[LDA] Rb2Au2I5Cl (Cm, no. 8), (100) plane strained biaxially by -2%: computed VBM–CBM gap = 0.00 eV
[HSE06] WSSe, isolated sheet, +1.5% in-plane biaxial strain: computed VBM–CBM gap = 2.12 eV
[LDA] B1 LiCl: computed VBM–CBM gap = 6.07 eV [observed: band gap = 9.4 eV (NaCl structure)]
[PBEsol] RuWNiAl (F-43m): computed VBM–CBM gap = 0.00 eV
[HSE06+D3(BJ)] Mg3HgSe4 (Pm): computed VBM–CBM gap = 2.18 eV
[PBE+rVV10L] rock-salt PbSe (Fm-3m), -1% biaxial strain in the (001) plane: computed VBM–CBM gap = 0.26 eV [observed: unstrained PbSe (Fm-3m): band gap = 0.26 eV (295 K, optical absorption edge)]
[r2SCAN+rVV10] ScHO2 (Cmc2_1, no. 36): computed VBM–CBM gap = 4.96 eV
[HSE06] W2Se3S, isolated sheet: computed VBM–CBM gap = 2.25 eV